Simulation summary

[PBE] δ-VN: density of electronic states g(E) within roughly 0.2 eV on either side of the Fermi level = 0.844 states/eV per atom, mean Fermi velocity ⟨vF⟩ = 4.309 10⁵ m/s, shear modulus (VRH average) = 163.3 GPa, Young's modulus E in the Hill approximation = 418.4 GPa, single-crystal elastic constant C11 = 623.6 GPa, single-crystal elastic constant C12 = 165.6 GPa [measured: shear modulus 142 GPa (NaCl type), Young's modulus 380 GPa (cubic, 298 K); VN (cubic, Fm-3m): C11 530 GPa (epitaxial single-crystal film on MgO(001), 1.2 um thick, SAW velocity directional variation), C12 121 GPa (epitaxial single-crystal film on MgO(001), 1.2 um thick, SAW velocity directional variation)]
[optB88-vdW] LaRhGe3 in No. 107, +3% (110) biaxial strain, out-of-plane dimension fixed: density of electronic states g(E) within roughly 0.2 eV on either side of the Fermi level = 0.327 states/eV per atom, strain energy = 21.59 meV/atom, half-trace of the in-plane stress tensor (compression negative) = 5.084 GPa
[PBE] Hf2Zr2CN3 in R-3m, +3% biaxial strain in the (0001) plane, other dimensions held: density of electronic states g(E) within roughly 0.2 eV on either side of the Fermi level = 0.331 states/eV per atom, strain energy = 37.34 meV/atom, half-trace of the in-plane stress tensor (compression negative) = 15.52 GPa
[PBE] MoAs in No. 109: density of electronic states g(E) within roughly 0.2 eV on either side of the Fermi level = 0.703 states/eV per atom, mean Fermi velocity ⟨vF⟩ = 3.423 10⁵ m/s
[revPBE] PtAuNi2Si4 in Pm: density of electronic states g(E) within roughly 0.2 eV on either side of the Fermi level = 0.410 states/eV per atom
[PBE] ZnIn2 in I4/mcm, +1.6% uniaxial strain along [001]: density of electronic states g(E) within roughly 0.2 eV on either side of the Fermi level = 0.396 states/eV per atom, strain energy = 0.773 meV/atom, σ_uniaxial (tensile > 0) = 0.928 GPa
[LDA] Pb2CGe in No. 156: density of electronic states g(E) within roughly 0.2 eV on either side of the Fermi level = 0.314 states/eV per atom
[PBEsol] PbSi2C2Sn in Imm2: density of electronic states g(E) within roughly 0.2 eV on either side of the Fermi level = 0.258 states/eV per atom
[PBE] rock-salt CrN in Fm-3m (remark: not the ground state): density of electronic states g(E) within roughly 0.2 eV on either side of the Fermi level = 1.102 states/eV per atom, mean Fermi velocity ⟨vF⟩ = 2.155 10⁵ m/s, spin polarization near EF = 73.38 %, largest local magnetic moment (spin contribution) = 2.519 μB [measured: ordered moment 2.4 μB (for Cr, in the orthorhombic phase below the Néel point, by neutron diffraction)]
[PBEsol] CaTiN2 in No. 187, at the lattice parameters of SrTiN2 (remark: doubtful): density of electronic states g(E) within roughly 0.2 eV on either side of the Fermi level = 0.069 states/eV per atom
[SCAN] ReSSe in No. 187: density of electronic states g(E) within roughly 0.2 eV on either side of the Fermi level = 0.772 states/eV per atom
[WC] FePt2Au in P4/mmm, on the lattice of FePt2Ni: density of electronic states g(E) within roughly 0.2 eV on either side of the Fermi level = 0.939 states/eV per atom, mean Fermi velocity ⟨vF⟩ = 3.452 10⁵ m/s, spin polarization near EF = -58.87 %, largest local magnetic moment (spin contribution) = 2.976 μB